{"compound": "tetragonal VNiGa2", "space_group": "P4/mmm", "method": "MACE-MPA-0 (machine-learned potential)", "remark": "without LO-TO splitting", "top zone-centre optical mode [cm⁻¹]": 202}
{"compound": "tetragonal BaCaTe4", "space_group": "P4/nbm", "method": "PET-MAD-S 1.6 (machine-learned potential)", "elastic stiffness c44 [GPa]": 19.13, "polycrystalline Poisson's ratio ν (Hill average)": 0.259, "longitudinal sound velocity v_l (polycrystalline) [km/s]": 3.321, "polycrystalline shear wave velocity [km/s]": 1.895, "Debye temperature derived from elastic moduli [K]": 191.1}
{"compound": "triclinic Ba3Sr3Ca8", "space_group": "P-1", "system": "neutral Sr vacancy defect (next to 4 Ba, 6 Ca and 2 Sr), 28-atom supercell", "method": "DFT (r2SCAN)", "mean outward displacement of first-shell atoms from the defect site [Å]": -0.043, "maximum atomic displacement in the host lattice [Å]": 0.492}
{"compound": "orthorhombic Au2AlGaS4", "space_group": "I222", "method": "revTPSS", "directional harmonic mean hole mass ⟨1/m_h*⟩⁻¹ [m_0]": 0.280}
{"compound": "trigonal Ti5V7", "space_group": "P-3m1", "method": "PET-OMat-S (machine-learned potential)", "VRH shear modulus G [GPa]": 14.40, "VRH-averaged elastic modulus E [GPa]": 41.59, "elastic stiffness c11 [GPa]": 152.9, "elastic stiffness c12 [GPa]": 107.4, "elastic stiffness c13 [GPa]": 109.4, "elastic stiffness c33 [GPa]": 149.6}
{"compound": "Ta2NbW2Mo4", "space_group": "C2/m", "method": "EV93", "DOS within ~0.4 eV of E_F [states/eV per atom]": 0.476}
{"compound": "monoclinic Ba3Zn2P4", "space_group": "C2/m", "method": "r2SCAN+D3(BJ)-ATM", "volume per atom [Å^3/atom]": 25.5}
{"compound": "monoclinic Ni6MnFe5", "space_group": "Cm", "method": "SevenNet-0 (machine-learned potential)", "VRH shear modulus G [GPa]": 50.15, "VRH-averaged elastic modulus E [GPa]": 133.1, "highest Gamma-point phonon wavenumber of the calculated cell [cm⁻¹]": 295.6, "polycrystalline Poisson's ratio ν (Hill average)": 0.327, "longitudinal sound velocity v_l (polycrystalline) [km/s]": 4.770, "polycrystalline shear wave velocity [km/s]": 2.421}
{"compound": "tetragonal BaAg2BSe4", "space_group": "I-42m", "system": "neutral B vacancy defect, 32-atom supercell", "method": "DFT-PBEsol", "DOS within ~0.4 eV of E_F [states/eV per atom]": 0.414}
{"compound": "Mg2Sc3Ni2", "system": "(110) thin film, film thickness ~11 Å, plane indexed on the ordered lattice, Cd replacing the outermost Mg atoms", "method": "DFT (r2SCAN)", "DOS within ~0.2 eV of E_F [states/eV per atom]": 0.873, "degree of spin polarisation around E_F [%]": 13.03, "largest single-site spin moment (m_max) [Bohr magnetons]": 0.522}
{"compound": "monoclinic GaAl4P4As", "space_group": "Cm", "system": "(010)-oriented surface, film 7.8 angstroms in thickness", "method": "DFT (r2SCAN)", "surface formation energy [J/m2]": 0.96}
{"compound": "Cs2Cu2SSe", "space_group": "Amm2", "system": "neutral Cu-on-S antisite, 36-atom cell", "method": "GW (G0W0 from r2SCAN)", "calculated E_gap (HOMO-LUMO) [eV]": 1.583}
{"compound": "hexagonal BaLaPt8B2", "space_group": "P6/mmm", "system": "neutral Pt vacancy defect (6-fold site), 36-atom supercell", "method": "BEEF-vdW", "DOS within ~0.4 eV of E_F [states/eV per atom]": 0.374}
{"compound": "hexagonal Y3PdAl3Si2", "space_group": "P-62m", "system": "(10-10)-oriented surface, film 17.8 angstroms in thickness", "method": "HSEsol", "remark": "doubtful: it includes the strain energy of another functional's geometry", "surface formation energy [J/m2]": 1.37}
{"compound": "tetragonal Cs5AuBr4", "space_group": "I4/mmm", "system": "(100)-oriented surface, film 10.2 angstroms in thickness", "method": "DFT (r2SCAN)", "surface formation energy [J/m2]": 0.19}
{"compound": "pyrite-type MgO2", "system": "Pt substituting for Mg, 12.5% Pt substitution", "method": "hybrid DFT (HSE06)", "remark": "doubtful: the cells may differ in a second way, such as a distortion that only some of them made, so their differences needn't come from the stated change", "calculated width of the largest electronic gap close to E_F [eV]": 2.245, "calculated E_gap (HOMO-LUMO) [eV]": 2.245, "lab value": "MgO2 (Pa-3): optical gap = 4.41 eV (nanostructure, UV-Vis absorption)"}